DFT results

As measured, unstrained CoPdO2 (delafossite, R-3m) has a highest zone-centre phonon of 730 cm⁻¹ (single crystal). Within PBEsol, delafossite CoPdO2 [R-3m] (biaxially strained by +1.2% in the (0001) plane) (remark: without LO-TO splitting) is found to have a highest Γ-point phonon frequency of 684 cm-1. Within PBEsol, GeSi3 [P2/m] is found to have a mean atomic volume of 21 Å³/atom. 4H-SiC [P63mc] (+1% biaxial strain in the (10-10) plane, other dimensions held) was studied in GFN1-xTB (tight binding), where its strain energy per atom equals 3.511 meV/atom and its half-trace of the in-plane stress tensor (compression negative) equals 4.884 GPa. Y2Cu2GeSn [P3m1] was studied in rMS-RPBEl, where its mean atomic volume equals 20 Å³/atom. As measured, unstrained Fe (Im-3m) has a volume of 11.84 Å³/atom (diffraction). Within LDA, hcp Fe [P63/mmc] (+1.5% biaxial strain in the (11-20) plane) is found to have a mean atomic volume of 10 Å³/atom. Within PBEsol, Rb6Cl2IBr3 [C2] is found to have an electron band mass of 0.37 m₀. Within HSE06, CrV3Ti2 [R-3m] is found to have a density of electronic states g(E) within roughly 0.2 eV on either side of the Fermi level of 0.945 states/eV per atom. Cd4SSe2Te [P-4m2] was studied in PBEsol+D3(BJ)-ATM, where its hole eff. mass (directional harmonic avg.) equals 0.157 m₀, its arithmetic mean of the Voigt and Reuss shear moduli equals 14.54 GPa, its E_VRH equals 40.13 GPa, its C11 equals 81.88 GPa and its C12 equals 37.00 GPa. Within PBEsol, Ru9MoNb2 [P-3m1] is found to have a bulk modulus K of 305 GPa. La2PtAu [Amm2] was studied in PBEsol, where its lowest zone-center optical phonon frequency (negative if imaginary) equals 55.71 cm-1, its dimensionless electron–phonon coupling λel-ph equals 0.520 and its electronic MFP λe (T = 300 K) equals 4.784 nm. Within SevenNet-0 (machine-learned potential), In2ScN3 [P-3m1] (biaxially strained by -1.5% in the (0001) plane) is found to have a strain energy per atom of 5.997 meV/atom and a half-trace of the in-plane stress tensor (compression negative) of -5.180 GPa. Within HSE06, AuNbTaHf [I4/mmm] is found to have a mean atomic volume of 19 Å³/atom. IrKS2 [P-3m1] was studied in PET-OMat-S (machine-learned potential), where its bulk modulus K equals 69 GPa. GeSi11C2 [R3m] (under uniaxial strain of -2.4% in the [0001] direction) was studied in HSE06, where its density of electronic states g(E) within roughly 0.4 eV on either side of the Fermi level equals 0.033 states/eV per atom, its strain energy per atom equals 7.832 meV/atom and its uniaxial stress (tension positive) equals -6.013 GPa. Within GFN1-xTB (tight binding), MoTi3C2N2 [Cmmm] is found to have a mean atomic volume of 10 Å³/atom. Within LDA, rock-salt SnSe [Fm-3m] (-4.5% uniaxial strain along [111], other dimensions held) is found to have a strain energy per atom of 14.70 meV/atom and a uniaxial stress (tension positive) of -4.080 GPa.